DFT-HSE06 predicts that LiGaTe2 (P-42c) has a calculated band gap of 1.46 eV. In the lab, LiGaTe2 (chalcopyrite, I-42d) shows a band gap of 2.31 eV.
DFT-r2SCAN predicts that B₂Fe₅P (I4/mcm) has a ΔEf of -0.30 eV/atom.
DFT-r2SCAN gives LiCaCuF6 (R-3) a mean atomic volume of 12.3 A^3/atom.
DFT-r2SCAN predicts that As₃Sr₂Zn₂ (C2/m) has a mean atomic volume of 24.0 A^3/atom. As measured, it has a volume of 23.86 Å³/atom (173 K, diffraction).
r²SCAN+rVV10 predicts that RaTe₂ (I4/mcm) has a mean atomic volume of 41.3 A^3/atom.
DFT-r2SCAN predicts that MnRhIr (P4/mmm) has a ΔEf of -0.30 eV/atom.
HSE06 with spin-orbit coupling predicts that Lu2Ge2As2Se3 (P-3m1) has a calculated band gap of 0.55 eV.
DFT-r2SCAN gives Os (P6/mmm) (no spin) a bulk modulus B0 of 329 GPa. In experiments on Os (P63/mmc), the bulk modulus is 372.65 GPa (298 K).